Calculated properties

## AlB2-type HfB2 (space group P6/mmm), uniaxial strain ∥ [1-100]: +1%
PET-OMAD-S (machine-learned potential) results
remark: without LO-TO splitting
top optical phonon: 759 cm⁻¹

## rhombohedral BiScS3 (space group R3c), uniaxial strain ∥ [1-100]: +1.6%
PET-OMAD-S (machine-learned potential) results
remark: without LO-TO splitting
top optical phonon: 329 cm⁻¹

## Hf2HgI2Br2 (space group C2/m)
LDA results
remark: doubtful: it relaxed to a cell whose proportions differ from the given one's by over 8%; without LO-TO splitting
top optical phonon: 204 cm⁻¹

## cubic BiAu4In4Sb3 (space group P-43m)
MACE-MPA-0 (machine-learned potential) results
remark: without LO-TO splitting
top optical phonon: 121 cm⁻¹

## NbW3 (space group Immm), at 4 GPa
GGA-PBEsol results
remark: without LO-TO splitting
top optical phonon: 269 cm⁻¹

## AlSb (space group P42/mnm)
sX-LDA results
remark: without LO-TO splitting
top optical phonon: 344 cm⁻¹
measured: AlSb (F-43m): highest zone-centre phonon 319 cm⁻¹ (infrared reststrahlen reflectivity)

## rhombohedral InZnPtBa (space group R3m), uniaxial strain ∥ [0001]: +1.5%
GGA-PBEsol results
remark: without LO-TO splitting
top optical phonon: 190 cm⁻¹

## hexagonal Al2Zr (space group P6/mmm), -4.5% [1-100] uniaxial strain, lateral dimensions fixed
GGA-PBEsol results
remark: without LO-TO splitting
top optical phonon: 463 cm⁻¹

## tetragonal RuCo2Si2 (space group I4/mmm), +2% biaxial strain parallel to (001)
GGA-PBEsol results
remark: without LO-TO splitting
top optical phonon: 523 cm⁻¹

## tetragonal Cs2SeI4 (space group I4/mmm), +2.4% biaxial strain parallel to (001)
CHGNet 0.3.0+D3(BJ) (machine-learned potential) results
remark: without LO-TO splitting
top optical phonon: 121 cm⁻¹

## Au2Ga2Te3Se (space group C2), -3.6% biaxial strain in the (001) plane
r²SCAN results
remark: without LO-TO splitting
top optical phonon: 232 cm⁻¹

## Fe3MgSn2 (space group P6/mmm)
r²SCAN results
remark: doubtful; without LO-TO splitting
top optical phonon: 329 cm⁻¹